Computed values

[SCAN] rock-salt GeS in Fm-3m, at 15 GPa: V/N = 16.7 Å^3/atom; vs measured: GeS (Pnma) at ambient pressure: volume 20.48 Å³/atom (diffraction)
[non-SCC DFTB (tight binding)] 3C-SiC in F-43m, no. 216, (001) plane strained biaxially by -1%: V/N = 10.4 Å^3/atom; vs measured: unstrained SiC (F-43m): volume 10.35 Å³/atom (diffraction)
[GGA-PBE] monoclinic WO3 in P21/c, no. 14, -1.6% strain applied along the [100] axis: V/N = 14.2 Å^3/atom; vs measured: unstrained WO3 (P21/c): volume 13.22 Å³/atom (diffraction)
[PET-MAD-S 1.6 (machine-learned potential)] ordered Ge0.5Si0.5O2 in I-4, no. 82: V/N = 15.3 Å^3/atom